Computed values

| formula | space group | case | theory | remark | result | experimental value |
|---|---|---|---|---|---|---|
| Ti2Fe2IrRhAl2 | P-4m2 | - | TPSS | - | calculated gap between filled and empty levels 0.184 eV | - |
| ordered Ta2CSe0.5S1.5 | Pm | - | r²SCAN+D3(BJ) | - | volume 16.2 Å³ per atom | - |
| sodium silver oxide NaAgO | Cmme | magnesium substitutional on silver, substituted fraction x = 1/8 | HSE06 | doubtful: it includes the strain energy of another functional's geometry | substitution energy -1.25 eV | - |
| ordered Sn0.5Si1.5GeC(11-20) surface | P3m1 | 3.6 Å thick layer | r²SCAN | - | surface energy 0.73 J/m² | - |
| Sc6GeSe2S3 | C2/m | - | PET-OMat-S (machine-learned potential) | - | lowest optical phonon at the zone centre (negative if imaginary) 109.3 cm⁻¹ | - |
| intermetallic Pt6Ag2Zn | Fmmm | - | r²SCAN | - | density 17.36 g/cm³; mean distance to the nearest neighbour 2.754 Å; lattice constant a 3.906 Å; lattice constant b 11.77 Å; lattice constant c 12.08 Å; mean distance from Ag to its 12 nearest neighbours 2.805 Å | - |
| intermetallic PdPb2 | I4/mcm | - | PBEsol | - | elastic constant C33 117.2 GPa; elastic constant C44 15.86 GPa; Poisson's ratio (Hill average) 0.374; longitudinal speed of sound in a polycrystal 2.954 km/s; transverse speed of sound in a polycrystal 1.327 km/s; elastic Debye temperature 156.9 K | Debye temperature 152 K (calorimetric, low-temperature specific heat) |
| ditungsten boride | I4/mcm | arsenic substitutional on tungsten, substituted fraction x = 1/16 | HSEsol | - | density of states within about 0.4 eV of the Fermi level 0.387 states/eV per atom | - |
| intermetallic Nb5Mo4Co(110) surface | P4/mmm | 4.5 Å thick layer | vdW-DF3-opt1 | doubtful: it includes the strain energy of another functional's geometry | surface energy 2.69 J/m² | - |
| Ba2SiSe4 | Ama2 | neutral vacancy on the barium sublattice (8-fold site), 28-atom supercell | PBEsol | doubtful: the moment doesn't fit the electron count, so bands are partly filled on this k-mesh | net spin moment of the cell 1.493 μB; largest spin moment on one atom 0.222 μB | - |
| francium osmium fluoride FrOsF6 | R-3 | neutral vacancy on the fluorine sublattice, 24-atom supercell | PBEsol | doubtful | largest spin moment on one atom 2.010 μB | - |
| ordered Sr0.5Ca1.5GeS4 | C2 | - | HSE06 | - | density 2.808 g/cm³; mean distance to the nearest neighbour 2.397 Å; lattice constant a 7.632 Å; lattice constant b 12.31 Å; lattice constant c 8.569 Å; β of the conventional cell 116.4 ° | - |